Computed values

Within GW (G₀W₀@HSE06), InNbO4 (indium orthoniobate) in No. 13 is found to have a calculated direct gap Eg,dir of 5.482 eV. Within MACE-MPA-0 (machine-learned potential), Sc2NS in No. 166 is found to have a volume of 14.3 Å³ per atom. Sn2O3 in P21/c (on the lattice of Pb2O3) was studied in TASK, where its calculated energy band gap equals 1.98 eV. PtPd2 in P-3m1 (+2% biaxial strain in the (0001) plane) was studied in DFT (PBEsol), where its volume equals 15.0 Å³ per atom. YOBr (yttrium oxide bromide) in No. 166 was studied in HSE06+D3, where its calculated energy band gap equals 4.93 eV. Within HSE06 hybrid DFT, ordered Ba1.5Sr0.5CdS3 in No. 8 is found to have a calculated direct gap Eg,dir of 3.120 eV. Within DFT-LDA, Co2AsPO8 in No. 2 (remark: doubtful) is found to have a directional harmonic mean hole mass ⟨1/mh*⟩⁻¹ of 3.991 m0. La4Te2Se2H3F in No. 8 was studied in r2SCAN meta-GGA, where its E_f equals -2.00 eV/atom. PtPN in No. 198 was studied in MACE-MPA-0 (machine-learned potential), where its K0 equals 133 GPa. Within WC, Hf3VN in Pm-3m (remark: doubtful: it includes the strain energy of another functional's geometry) is found to have an E_f of -0.67 eV/atom. V2MoFe in No. 225 was studied in HISS, where its lowest zone-center optical phonon frequency (negative if imaginary) equals 240.7 cm^-1. NaAlSbH in No. 160 was studied in r2SCAN meta-GGA, where its volume equals 23.6 Å³ per atom. Within mBEEF, ordered Hf0.5Ti0.5Ru in No. 225 (+2.4% biaxial strain in the (001) plane) is found to have a density of electronic states g(E) within roughly 0.2 eV on either side of the Fermi level of 0.205 states/eV per atom, a Fermi velocity averaged over the Fermi surface of 4.919 10⁵ m/s, an E(ε) − E(0) of 23.28 meV/atom and an average in-plane stress (σxx + σyy)/2 (tensile > 0) of 10.63 GPa. In2NP in P3m1 (at 1 GPa) was studied in DFT (PBEsol) (remark: without LO-TO splitting), where its ω_max(Γ) equals 529 cm^-1. Pd2AuCu in No. 123 was studied in PET-OMat-S (machine-learned potential) (remark: without LO-TO splitting), where its ω_max(Γ) equals 201 cm^-1. Within DFT (PBEsol), TaWIr10 in C2/m is found to have a volume of 14.4 Å³ per atom. Within HSE06 hybrid DFT, Zn3SnS2Se2 in No. 65 is found to have a calculated energy band gap of 0.00 eV. Within OFR2, ordered Mg0.5Zn1.5Cu in No. 191 is found to have a calculated energy band gap of 0.00 eV. TlCuHfSe3 in No. 63 was studied in r2SCAN meta-GGA (remark: without LO-TO splitting), where its ω_max(Γ) equals 213 cm^-1. Within mBEEF, Au3VS2Te2 in No. 35 is found to have a directional harmonic mean hole mass ⟨1/mh*⟩⁻¹ of 0.333 m0. Within HSE06 hybrid DFT, LaRh2Zn3 in No. 191 is found to have a density of electronic states g(E) within roughly 0.2 eV on either side of the Fermi level of 0.513 states/eV per atom. Mg3BeTe4 in P-43m was studied in r2SCAN meta-GGA, where its ⟨ε∞⟩ equals 5.434, its static refractive index n(0) averaged over directions equals 2.331 and its birefringence (ne − no) equals 0.000. Within r2SCAN+rVV10, TlGa3Al2Sb6 in No. 156 is found to have a calculated energy band gap of 0.00 eV. Within HISS, HfNi2Si2 in No. 139 is found to have a lowest zone-center optical phonon frequency (negative if imaginary) of 149.1 cm^-1. Within r2SCAN meta-GGA, SrSO4 (strontium sulphate) in No. 141 is found to have a VRH shear modulus G of 20.31 GPa, a Young's modulus (Voigt–Reuss–Hill average) of 55.71 GPa, an elastic stiffness c11 of 137.9 GPa, an elastic stiffness c12 of 9.32 GPa and an elastic stiffness c13 of 44.97 GPa. In the lab, SrSO4 (celestite, Pnma) shows a shear modulus of 21.4 GPa (isotropic polycrystal average). Mn2CoAl in No. 216 (+1% uniaxial strain along [001]) was studied in r2SCAN meta-GGA, where its volumetric mass density equals 6.306 g/cm³, its average nearest-neighbor distance equals 2.558 Å, its minimum first-shell coordination distance d_min of Al equals 2.558 Å, its maximum distance from Al to its first-shell neighbors equals 2.558 Å and its ⟨ε⊥⟩ equals -0.454 %. Within r2SCAN+D3(BJ)-ATM, SnSe2 (stannic selenide) in No. 166 is found to have a volume of 27.0 Å³ per atom. Measurements on SnSe2 (P-3m1) find a volume of 25.64 Å³/atom (diffraction). TiRh3 in Pm-3m was studied in DFT-LDA, where its lowest zone-center optical phonon frequency (negative if imaginary) equals 175.8 cm^-1. Au2HgGeTeSSe2 in No. 1 was studied in DFT (PBEsol), where its E_f equals -0.08 eV/atom. AlB2N3 in No. 115 (+1% biaxial strain in the (001) plane) was studied in OFR2, where its volume equals 7.5 Å³ per atom. Within HSE06 hybrid DFT, Ti4Al3 in No. 191 is found to have an elastic stiffness c33 of 226.9 GPa, an elastic stiffness c44 of 102.9 GPa, a νH of 0.169, a longitudinal acoustic velocity (polycrystalline average) of 8.123 km s⁻¹, a shear sound speed (polycrystalline) of 5.125 km s⁻¹ and a Debye temperature ΘD from the average sound velocity of 665.3 K. MnO (manganous oxide) in No. 186 (on the lattice of CdO) was studied in r2SCAN meta-GGA (remark: without LO-TO splitting), where its ω_max(Γ) equals 397 cm^-1. Experiment gives unstrained MnO (rhombohedrally distorted rock salt, type-II antiferromagnetic, Fm-3m) a highest zone-centre phonon of 293.6 cm⁻¹ (single crystal, 4.3 K, inelastic neutron scattering).